Formula & Space group & System & experiment & Theory & Result \\
\hline
TaGe$_{2}$ & No. 62 & uniaxial [100] strain of +1% & unstrained TaGe2 (CrSi2 type, P6222): density 11.28 g/cm³ (pycnometric) & r²SCAN & a-axis lattice constant 6.549 Å; cell length b 3.472 Å; cell length c 8.928 Å; mass density 10.67 g cm⁻³; mean NN distance 2.634 Å; shortest Ta nearest-neighbour distance 2.656 Å \\
BaNb$_{7}$O$_{9}$ & No. 123 & - & a = 4.195, c = 12.426 Å (X-ray diffraction) & r²SCAN & a-axis lattice constant 4.201 Å; cell length c 12.44 Å; mass density 7.043 g cm⁻³; mean NN distance 2.141 Å \\
NbCo$_{4}$Ti$_{5}$ & No. 123 & at 3 GPa & - & r²SCAN & a-axis lattice constant 2.966 Å; cell length c 15.83 Å; mass density 6.772 g cm⁻³; mean NN distance 2.599 Å; shortest Nb nearest-neighbour distance 2.873 Å; longest Nb–neighbour distance in the first coordination sphere 2.966 Å \\
Co$_{3}$Ni & No. 194 & uniaxial [1-100] strain of -1.6% & - & PBEsol & a-axis lattice constant 4.853 Å; cell length c 3.980 Å; mass density 9.529 g cm⁻³; mean NN distance 2.417 Å; shortest Ni nearest-neighbour distance 2.425 Å; longest Ni–neighbour distance in the first coordination sphere 2.468 Å \\
VSe & Cmcm & +1.5% uniaxial strain along [010] & - & PBEsol & a-axis lattice constant 3.786 Å; cell length b 6.058 Å; cell length c 5.897 Å; mass density 6.379 g cm⁻³; mean NN distance 2.563 Å; shortest V nearest-neighbour distance 2.563 Å \\
L12 ZrIr3 & Pm-3m & - & a = 3.94 Å (diffraction) & PBEsol & a-axis lattice constant 3.935 Å; mass density 18.20 g cm⁻³; mean NN distance 2.783 Å \\
NbV$_{3}$Mo$_{2}$Si$_{2}$ & No. 25 & uniaxial [010] strain of +1% & - & r²SCAN & a-axis lattice constant 4.780 Å; cell length b 4.943 Å; cell length c 4.778 Å; mass density 7.264 g cm⁻³; mean NN distance 2.469 Å; shortest Mo nearest-neighbour distance 2.457 Å \\
Ba$_{2}$Pt$_{3}$CuSn$_{4}$ & No. 115 & - & - & r²SCAN & a-axis lattice constant 4.751 Å; cell length c 10.68 Å; mass density 9.638 g cm⁻³; mean NN distance 2.875 Å; shortest Ba nearest-neighbour distance 3.533 Å; longest Ba–neighbour distance in the first coordination sphere 4.056 Å \\